Task: estimate the revTPSS result for LuSc3Ga2Al2O12 (R3, No. 146) (+1.2% uniaxial strain along [0001]).
Answer: theoretical energy band gap 4.3 eV

Task: estimate the vdW-DF-cx result for Sc2GaAlN4 (scandium gallium aluminum nitride) (P4/mmm, No. 123).
Answer: stiffness matrix element C33 359.1 GPa, stiffness matrix element C44 167.9 GPa, Poisson's ratio from the Hill-averaged bulk and shear moduli 0.196, longitudinal acoustic velocity (polycrystalline average) 9.266 km/s, transverse acoustic velocity vT in polycrystalline form 5.699 km/s and ΘD (elastic) 859.1 K

Q: What does HSE06@PBE give for a sheet of ordered SnSe0.25S1.75?
A: The theoretical energy band gap is 2.2 eV.

Task: estimate the HSEsol result for half-Heusler ScPtSb (F-43m).
Answer: theoretical lowest direct bandgap 1.440 eV

Q: What does DFT-LDA give for In2YAlN4 (Cm)?
A: The hole effective mass (harmonic mean over directions) is 1.908 mₑ.

Q: What does vdW-DF-C09 give for LiFeN (lithium iron nitride) (P63mc, No. 186) (-1.5% uniaxial strain along [0001]) (remark: doubtful: the gap is so narrow that the bands may be crossed or inverted)?
A: The theoretical energy band gap is 0.1 eV.

Task: estimate the GGA-PBE result for YFe10Ge2 (yttrium iron germanide) (Immm, No. 71).
Answer: V/N 13 Å3/atom

Task: estimate the HSE result for Sn3SiO8 (Cmmm).
Answer: theoretical energy band gap 3.1 eV

Q: What does r2SCAN+rVV10 give for CdS (cadmium sulfide) (P3221, No. 154) (remark: doubtful)?
A: The V/N is 20 Å3/atom.
Experimentally, CdS (F-43m) has a volume of 24.81 Å³/atom (diffraction).

Task: estimate the PET-OMat-S (machine-learned potential) result for the W-Cr-Ga compound WCrGa8 (C2/m, No. 12).
Answer: K0 104 GPa

Task: estimate the GGA-PBE result for MoWO5 (molybdenum tungsten oxide) (I4mm, No. 107) (at 10 GPa).
Answer: V/N 17 Å3/atom

Task: estimate the PET-OMat-S (machine-learned potential) result for K5Cd2As3 (I4/mmm).
Answer: lowest optical phonon frequency at Γ (imaginary shown as negative) 38.01 cm⁻¹

Q: What does SevenNet-0 (machine-learned potential) give for the Co-Cu-Al compound CoCuAl (P3m1, No. 156)?
A: The V/N is 12 Å3/atom.

Task: estimate the GGA-PBEsol result for TiP (titanium phosphide) (Fm-3m, No. 225) (started as rocksalt).
Answer: theoretical energy band gap 0.0 eV

Q: What does MACE-MPA-0 (machine-learned potential) give for full-Heusler NbFe2Al (Fm-3m, No. 225)?
A: The longitudinal acoustic velocity (polycrystalline average) is 7.372 km/s, the transverse acoustic velocity vT in polycrystalline form is 4.160 km/s and the ΘD (elastic) is 585.9 K.

Task: estimate the PBE+D3(BJ) result for Ga4TeSe2S (R3m) (+3% biaxial strain in the (0001) plane).
Answer: strain energy per atom 12.88 meV atom⁻¹ and mean biaxial stress (tension positive) 2.747 GPa

Task: estimate the r²SCAN result for SnGeSeTe (Pmm2) (+1.5% biaxial strain in the (001) plane).
Answer: V/N 29 Å3/atom

Q: What does revTPSS give for the Li-Ag compound LiAg2 (P2/m, No. 10) (+1.5% uniaxial strain along [010])?
A: The N(E) within ~0.2 eV of EF is 0.254 states/eV per atom.

Task: estimate the HSE06+D4 result for In2GaAlO6 (Cm) (+2% biaxial strain in the (001) plane).
Answer: theoretical lowest direct bandgap 2.847 eV

Q: What does GGA-PBEsol give for B2 CoFe (Pm-3m, No. 221)?
A: The magnetic moment per atom is 2.3 μB per atom.
Experimentally, it has a saturation moment per atom of 2.4 μB (nearly complete atomic order).

Q: What does GGA-PBEsol give for PdCoNi6 (R-3m)?
A: The V/N is 11 Å3/atom.

Task: estimate the SevenNet-l3i5 (machine-learned potential) result for Mg2YTaO6 (P4/mmm).
Answer: V/N 14 Å3/atom

Task: estimate the r2SCAN+rVV10 result for LaZn3C2 (lanthanum zinc carbide) (P6/mmm, No. 191).
Answer: V/N 14 Å3/atom

Task: estimate the DFT-LDA result for ordered SnSe0.5Te0.5 (Amm2, No. 38) (-1.5% biaxial strain in the (001) plane).
Answer: theoretical energy band gap 0.0 eV

Task: estimate the B3LYP result for ordered Cd0.25Zn0.75S (P3m1, No. 156).
Answer: theoretical lowest direct bandgap 3.097 eV
When Cd0.25Zn0.75S (alloy, P63mc) is measured, the band gap is 3.2 eV (film, optical absorption).

Task: estimate the revPBE result for MnSe2 (manganese diselenide) (Pa-3, No. 205).
Answer: N(E) within ~0.4 eV of EF 0.618 states/eV per atom, near-EF spin polarization -83.63 % and largest local magnetic moment (spin contribution) 1.148 Bohr magnetons
When MnSe2 (pyrite, Pa-3) is measured, the ordered moment is 5 μB (for Mn).

Q: What does WC give for BaPbH6 (barium lead hydride) (R-3m, No. 166) (at 4 GPa)?
A: The V/N is 12 Å3/atom.

Q: What does r²SCAN give for the Au-Ag-In-Sn compound Au4AgIn2Sn (Pmm2, No. 25) (-2.25% uniaxial strain along [100])?
A: The N(E) within ~0.2 eV of EF is 0.314 states/eV per atom, the strain energy per atom is 1.185 meV atom⁻¹ and the σ (uniaxial, tension positive) is -0.666 GPa.

Task: estimate the GGA-PBE result for SnAl2HfO6 (tin aluminum hafnium oxide) (P4/mmm, No. 123).
Answer: ΘD (elastic) 613.9 K

Q: What does EAM (force field) give for the Fe-Co-Pt compound FeCo6Pt7 (P4/mmm, No. 123) (at 5 GPa)?
A: The V/N is 13 Å3/atom.

Q: What does DFT-LDA give for the Ag-Al-Sn compound Ag6AlSn (Pmm2, No. 25)?
A: The V/N is 17 Å3/atom.

Q: What does MACE-MPA-0 (machine-learned potential) give for HfSi2 (hafnium disilicide) (Fm-3m, No. 225)?
A: The V/N is 20 Å3/atom.
In the lab, HfSi2 (Cmcm) shows a volume of 16.23 Å³/atom (diffraction).